With mBJ, we obtain for CoNiF$_4$ [Cmmm] (+3.6% biaxial strain in the (001) plane, other dimensions held) a computed energy band gap of 5.7 eV.
Calculations on Pb$_2$FeNbO$_6$ [P4/mmm] with PET-OMat-S (machine-learned potential) yield a volume of 13 Å³ per atom.
With SevenNet-0 (machine-learned potential), we obtain for Ca$_6$SnO$_8$ [Fm$\bar{3}$m] (remark: without LO-TO splitting) a top zone-centre optical mode of 502 1/cm.
With PBE0@PBE, we obtain for AlB3N4 [Pm] (+5.4% shear strain between [100] and [010]) a computed energy band gap of 4.9 eV.
Calculations on NbWS$_2$Se$_2$ [P3m1] (+2% biaxial strain in the (0001) plane) with r2SCAN meta-GGA yield a computed energy band gap of 0.0 eV.
Calculations on MgLa$_2$TiO$_6$ [P4/mmm] with DFT (PBEsol) yield a computed energy band gap of 1.8 eV.
With WC, we obtain for CuBiTe$_2$ [R3m] (at 4 GPa) a mean density of states in a window of roughly ±0.2 eV centred on E$_F$ of 0.644 states/eV per atom and an average v$_F$ of 6.337 10⁵ m/s.
With MEAM (force field), we obtain for Co$_3$Pd [P$\bar{3}$m1] a lowest zone-center optical phonon frequency (negative if imaginary) of 25.90 1/cm.
With SevenNet-0 (machine-learned potential), we obtain for CoCu$_3$Al$_5$ [P2/m] a volume of 15 Å³ per atom.
With DFT (PBE), we obtain for ordered Ga$_{1.5}$Al$_{0.5}$O$_3$ [Cm] (-1.2% uniaxial strain along [010]) a strain energy of 1.381 meV atom⁻¹ and a uniaxial stress (+ tensile, − compressive) of -3.293 GPa.
Calculations on CsCl-type IrAl (-3% uniaxial strain along [111]) with MACE-MPA-0 (machine-learned potential) yield a strain energy of 15.09 meV atom⁻¹ and a uniaxial stress (+ tensile, − compressive) of -12.44 GPa.
With r2SCAN meta-GGA, we obtain for MgCd$_2$ZnS$_4$ [P3m1] (-1% uniaxial strain along [1-100]) an average transverse strain of 0.346 %.
Calculations on PbSi$_3$Ge$_4$ [P$\bar{4}$m2] with DFT (PBEsol) yield a volume of 24 Å³ per atom.
Calculations on a 2D slab of VReSe$_2$S$_2$ (+1% uniaxial strain in its plane, at right angles to a shortest lattice vector) with DFT (PBE) yield a transverse in-plane strain ε$_{trans}$ of -0.217 %.
With DFT (PBE), we obtain for ScBa2NbO6 [P4/mmm] (+4.5% biaxial strain in the (001) plane) a strain energy of 49.59 meV atom⁻¹ and an average in-plane normal stress (+ tensile, − compressive) of 11.31 GPa.
With DFT (PBE), we obtain for a 2D slab of HfSnS$_2$Se$_2$ (+0.5% uniaxial strain along a shortest lattice vector) (remark: doubtful) a work function Φ of 5.9 eV.
In the lab, Ta2O5 (phase not stated) shows a formation enthalpy of -486 kcal/mol, or -3.011 eV/atom (298 K). Calculations on tantalum pentoxide [Pmmn] with DFT (PBEsol) yield a formation energy from the elements of -2.9 eV/atom.
When CsPbI3 (Pnma) is measured, the formation enthalpy is -538.9 kJ/mol (solution calorimetry in DMSO). Calculations on CsPbI3 [Pm-3m] with DFT (PBE) yield a formation energy from the elements of -1.2 eV/atom.
Calculations on Y3InN4 [R-3m] with DFT-LDA yield a computed energy band gap of 0.8 eV.
Calculations on ScPbAsI2 [P-6m2] with optB88-vdW yield a formation energy from the elements of -0.7 eV/atom.
With WC, we obtain for Fe$_3$Zn [Pm$\bar{3}$m] (on the lattice of Fe3Ag) a mean density of states in a window of roughly ±0.2 eV centred on E$_F$ of 0.782 states/eV per atom, an average v$_F$ of 2.799 10⁵ m/s, a spin polarisation near the Fermi level of -45.33 % and a largest local magnetic moment (spin contribution) of 2.547 Bohr magnetons.
With r2SCAN meta-GGA, we obtain for Al$_3$B$_5$N$_8$ [Cm] (+2% uniaxial strain along [100], other dimensions held) an average nearest-neighbour interatomic distance of 1.647 angstrom, a minimum distance from B to its nearest neighbors of 1.571 angstrom and a longest B bond length in the first coordination shell of 1.769 angstrom.
Calculations on PtNi$_3$Ge$_4$ [P4/mmm] with DFT (PBEsol) yield a volume of 13 Å³ per atom.
With rigid-ion Morse (force field), we obtain for SrAl$_2$SnO$_6$ [Imm2] (at 3 GPa) a volume of 10 Å³ per atom.